Simulation summary

formula; symmetry; system; functional; remark; result; experiment
lanthanum cerium nickel oxide (LaCeNiO4); #107; biaxially strained by +3% in the (001) plane; PBE; doubtful; perpendicular strain ε⊥ along the (001) normal -2.846 %; -
spinel CdCr2Se4; Fd-3m; -2% uniaxial strain along [111]; r2SCAN; -; maximum local spin moment 3.173 μB; -
indium gallium sulfide (InGaS2); #187; under uniaxial strain of -1.5% in the [1-100] direction; vdW-DF-cx; -; electron effective mass m* 0.16 m₀; -
NbSSe; #187; 35% unlike-species pairs, P-6m2 ordering; GFN1-xTB (tight binding); -; mean atomic volume 16 Å^3/atom; -
hafnium titanium selenide (HfTi3Se8); #215; with the lattice vectors of HfZr3Se8; PBE; doubtful: the gap is so narrow that the bands may be crossed or inverted; theoretical Eg (direct) 0.115 eV; -
Pb2ZrTiO6; P4mm; -; LDA; -; E_f -2.7 eV/atom; -
potassium yttrium copper sulfide (KY2CuS4); #63; (001)-plane biaxial strain: +1%, cell clamped out of plane; PBE; doubtful: the differences between the cells may be largely numerical noise or rounding; harmonic average of the effective mass of holes over crystal directions 0.656 m₀; -
Ba2TiRuO6; P4/mmm; -; HSE06; doubtful; maximum local spin moment 0.101 μB; -
RbYOTe; #25; biaxially strained by -0.75% in the (001) plane; LAK; -; theoretical Eg 0.3 eV; -
cesium rubidium fluoride (Cs5RbF6); #164; -; PBEsol; -; mean atomic volume 26 Å^3/atom; -
platinum palladium germanide (PtPdGe2); #11; under uniaxial strain of +1.5% in the [010] direction; PET-OMat-S (machine-learned potential); -; mean atomic volume 17 Å^3/atom; -
tetragonal BaTiO3; P4mm; -; PBE; -; mean atomic volume 14 Å^3/atom; volume = 12.86 Å³/atom (diffraction)